LDA gives YGaAlN3 in Cm an electron effective mass m* of 0.61 m_e. r²SCAN predicts that a 2D slab of MoReSe4 in Cm, no. 8 (number of layers: 2) has a WF of 4.31 eV. LDA predicts that NbWS2Se2 in P-6m2 (remark: doubtful) has an average DOS within approximately ±0.4 eV of the Fermi level of 0.410 states/eV per atom. GGA-PBEsol gives a (11-20)-oriented ScHgGaO4 surface in R3m, no. 160 (thickness t = 5.0 Å) an ionization potential (IP) of 6.76 eV. MACE-MPA-0 (machine-learned potential) predicts that W2MoSi6 in Fmmm has a lowest zone-center optical phonon frequency (negative if imaginary) of 118.1 cm-1. WC predicts that MgCu4Sn in F-43m has an average DOS within approximately ±0.4 eV of the Fermi level of 0.195 states/eV per atom. SevenNet-0 (machine-learned potential) predicts that CsCl-type BeNi has a formation energy per atom of -0.48 eV/atom. GGA-PBE gives V4GaS8 in F-43m (remark: doubtful) an average DOS within approximately ±0.4 eV of the Fermi level of 0.400 states/eV per atom. PBE0@PBE gives InGaN2 in I-42d, no. 122 a computed band gap of 1.86 eV. Experiment gives In0.5Ga0.5N (alloy, wurtzite, P63mc) a band gap of 1.75 eV (film, 295 K, optical absorption). GGA-PBEsol gives Ga3Al2P3As2 in Imm2 a computed lowest direct band-gap energy E_dir of 1.356 eV. GGA-PBEsol gives a (11-20)-oriented MgHg2S2Se surface in P3m1, no. 156 (thickness t = 6.3 Å) a ⟨d_NN⟩ of 2.476 Å, an extent of the slab's atomic coordinates along the surface normal of 4.814 Å and a shortest interatomic contact of 2.384 Å. GGA-PBEsol gives a 2D slab of Zr2Sn2S4TeSe3 a ⟨d_NN⟩ of 2.592 Å, a thickness d from the bottommost to the topmost atom of 3.322 Å, a unit-cell edge length a of 7.330 Å, a lattice parameter b of 13.27 Å, a mean bond length at the Se site for 3-fold coordination of 2.722 Å and a mean bond length at the Te site for 3-fold coordination of 2.910 Å. LDA predicts that Sr2Pb2Bi2AsCl3 in Cm, no. 8 (remark: doubtful: the cell and its end members may not have kept one structure) has a mixing enthalpy with respect to Cm Sr2Pb2As3Cl3 and Cm Sr2Pb2Bi3Cl3 of 2.766 meV/atom. rev-vdW-DF2 predicts that a 2D slab of HfZrSSe2Te (remark: doubtful: the gap is so narrow that the bands may be crossed or inverted) has a computed band gap of 0.02 eV. GGA-PBE gives the (100) surface of TiNiSi2 in Pmn21 (7.6 Å film) (remark: doubtful: it includes the strain energy of another functional's geometry) a surface formation energy of 1.33 J m⁻². GGA-PBE predicts that HfVO4 in Pmc21, no. 26 has a volume per atom of 18.0 Å³/atom. GGA-PBEsol gives an Al_In^× center in InGa2AlP4 in P-4m2, no. 115 (32-site supercell, all Δμ = 0 relative to the elemental phases) a formation enthalpy of -0.82 eV. HSE06@PBE predicts that a (110)-oriented B1 LiCl surface (thickness t = 10.7 Å) has a computed lowest direct band-gap energy E_dir of 6.380 eV. When bulk LiCl (NaCl structure, Fm-3m) is measured, the band gap is 9.4 eV. r²SCAN gives Pd4Au3Ag2In3 in Imm2, no. 44 (remark: doubtful: it includes the strain energy of another functional's geometry) a formation energy per atom of -0.34 eV/atom. GGA-PBEsol predicts that a V_W^× center (next to 8 W) in Nb2W3 in I4/mmm, no. 139 (supercell of 25 atoms, under tungsten-rich conditions) has a formation enthalpy of 4.71 eV. GGA-PBE gives TaZnB4 in Pmmm, no. 47 a unit-cell edge length a of 3.068 Å, a lattice parameter b of 3.357 Å and a c lattice constant of 5.327 Å. GGA-PBEsol predicts that a S_Mo^× center in a sheet of MoS2 (36 atoms/cell) has a computed widest gap in the density of states around E_F of 0.539 eV and a computed E_LUMO − E_HOMO of 0.539 eV. GGA-PBEsol gives Na2MgSeS in I212121 a compression modulus of 26 GPa. GGA-PBE predicts that InGa7Al2As10 in Pm, no. 6 has a formation energy per atom of -0.35 eV/atom. HSE gives a 2D slab of 1T-HfS2 (number of layers: 1) an ionization potential (IP) of 6.99 eV. GGA-PBE gives a (010)-oriented GeSi5 surface in Imm2, no. 44 (H-terminated 11.7 Å slab) a surface energy referenced to the bulk and molecular H2 of 0.139 J m⁻². HSE06@PBE gives a (001)-oriented CaC2-type BaO2 surface (thickness t = 13.8 Å) an EA of 1.65 eV. PET-OMAD-S (machine-learned potential) gives a Li_Na center in NaOH in Pbcm, no. 57 (sublattice concentration 1/8) a substitutional energy of -0.38 eV. PBEsol+D3(BJ) gives the (10-10) surface of wurtzite InSb in P63mc (12.1 Å film) an EA of 3.98 eV. In experiments on InSb (cubic, F-43m), the electron affinity is 4.59 eV. LDA gives a sheet of Nb3Br8 in R-3m (1 layer) a WF of 4.64 eV. r²SCAN predicts that V12CdHgGe2 in Fm-3 (remark: doubtful: it includes the strain energy of another functional's geometry) has a formation energy per atom of -0.02 eV/atom. GW (G₀W₀@PBEsol) predicts that Na2Li2InVO6 in Cm, no. 8 has a computed band gap of 4.95 eV.